We ran HSEsol on a two-dimensional (2D) nanosheet of SnO₂ (tin(IV) oxide) (bilayer, 0° twist, O atop O) and found that its computed energy gap is 3.86 eV. When NiPd [P-6m2] (1/1 SL) is calculated with DFT (PBE), the mass density is 10.23 g/cm³, the average distance from each atom to its closest neighbor is 2.630 Å, the unit-cell parameter a is 2.703 Å, the lattice constant c is 4.235 Å, the mean bond length at the Ni site for 12-fold coordination is 2.667 Å and the mean bond length at the Pd site for 12-fold coordination is 2.667 Å. When Ni₂Pd₂SiGe₃ [Pm] (2/2 SL) is calculated with DFT (PBEsol), the V/N is 14.2 Å3/atom. We ran HSE06@PBE on a sheet of MoTe2 (two layers, turned 180°, Te over Mo) (remark: doubtful: the step to a band edge, which was taken from another method's bands, may not hold here) and found that its computed energy gap is 1.24 eV. We ran DFT-LDA on a two-dimensional (2D) nanosheet of NbS₂ (niobium(IV) sulfide) and found that its density of states within about 0.2 eV of the Fermi energy is 0.853 states/eV per atom. We ran MS2 on TiWAlC [P6₃mc] and found that its computed energy gap is 0.00 eV. When wurtzite gallium mononitride is calculated with DFT (PBEsol), the V/N is 11.4 Å3/atom. In experiments on it, the volume is 11.52 Å³/atom (diffraction). We ran rev-vdW-DF2 on PdCl₂ (palladous chloride) [C2/c] and found that its mass density is 4.189 g/cm³, its average distance from each atom to its closest neighbor is 2.326 Å, its unit-cell parameter a is 12.08 Å, its b-axis lattice constant is 3.720 Å, its lattice constant c is 6.411 Å and its cell angle beta (conventional cell) is 102.6 deg. In experiments on PdCl2 (orthorhombic, Pnnm), the density is 4 g/cm³ (291 K). When SnPbSeS [P4/mmm] is calculated with DFT (PBE), the E_form is -0.48 eV/atom. We ran DFT (PBE) on ordered Hf₀.₅Ti₀.₅Ge [Amm2] and found that its E_form is -0.45 eV/atom. We ran DFT (PBE) on Mn₂Co₂SbAs [P-4m2] (1/1 SL) and found that its magnetization M is 1.00 μB/atom. When GaAlSbAs [Pm] (1/1 SL) is calculated with LAK (remark: doubtful: it includes the strain energy of another functional's geometry), the E_form is -0.36 eV/atom. We ran PET-OMat-S (machine-learned potential) on ZrPdSn [F-43m] and found that its E_form is -0.79 eV/atom. When a two-dimensional (2D) nanosheet of WSTe (bilayer, parallel stacking, S over Te) is calculated with r²SCAN+D3(BJ), the binding energy per unit area between the two layers is 0.308 J m⁻². We ran RPBE on Li₂Ag₃Au₃ [P-3m1] (2/2 SL) and found that its density of states within about 0.4 eV of the Fermi energy is 0.245 states/eV per atom. We ran r²SCAN+rVV10 on a two-dimensional (2D) nanosheet of CdCl₂ (cadmium dichloride) (double layer, interlayer rotation 180°, Cl–Cl eclipsed across the interface) and found that its computed minimum direct band gap is 4.429 eV. We ran DFT (PBE) on WMoSe2S2 [P-6m2] (4 + 4 superlattice) and found that its hole effective mass (harmonic mean over directions) is 0.825 m0. We ran HSEsol on a two-dimensional (2D) nanosheet of MoSTe and found that its computed minimum direct band gap is 2.087 eV. We ran DFT (PBE) on Fe2MnCoB4 [Pm] (1 + 1 superlattice) and found that its V/N is 8.0 Å3/atom. We ran LAK on HfVO₄ [P-42₁m] (2/2 SL) and found that its density of states within about 0.4 eV of the Fermi energy is 0.338 states/eV per atom, its spin polarization near the Fermi level is 100 % and its highest spin moment of any atom is 1.074 Bohr magnetons. When a two-dimensional (2D) nanosheet of Sb₂SeTe₂ (double layer, interlayer rotation 180°, Se at the Te top site) is calculated with DFT-LDA, the computed minimum direct band gap is 0.395 eV. We ran PBE+D3(BJ) on a sheet of InGaTe2 (two layers, turned 180°, Te over Ga) (remark: doubtful) and found that its ionisation energy is 4.89 eV. We ran DFT-LDA on a two-dimensional (2D) nanosheet of GeSb₂STe₃ (remark: doubtful) and found that its ionisation energy is 4.73 eV. We ran DFT (PBEsol) on NbWGeSi3 [Cm] and found that its V/N is 14.2 Å3/atom. We ran DFT (PBEsol) on Zr₂Sn₂S₄SeTe₃ [Pm] (2/2 SL) and found that its V/N is 26.7 Å3/atom. When Al2NP [R3m] is calculated with HSE06 hybrid DFT, the computed energy gap is 0.17 eV. When ThGeTe [I4/mmm] is calculated with r2SCAN meta-GGA, the density of states within about 0.4 eV of the Fermi energy is 0.230 states/eV per atom. When Ga₂NP [R3m] is calculated with DFT (PBEsol), the density of states within about 0.4 eV of the Fermi energy is 0.077 states/eV per atom. When a two-dimensional (2D) nanosheet of ZrS₂ (zirconium disulphide) is calculated with HSE06 hybrid DFT, the computed minimum direct band gap is 2.581 eV. When ordered TaAs₀.₅P₀.₅ [Imm2] is calculated with DFT (PBEsol), the density of states within about 0.4 eV of the Fermi energy is 0.195 states/eV per atom. We ran PET-MAD-S 1.6 (machine-learned potential) on Na₂Mg₂SbAs [Pmma] (1/1 SL) and found that its bulk elastic modulus is 29 GPa. When SnPbSi₄Ge₆ [Pmm2] (2/2 SL) is calculated with PET-MAD-S 1.6 (machine-learned potential), the V/N is 23.9 Å3/atom.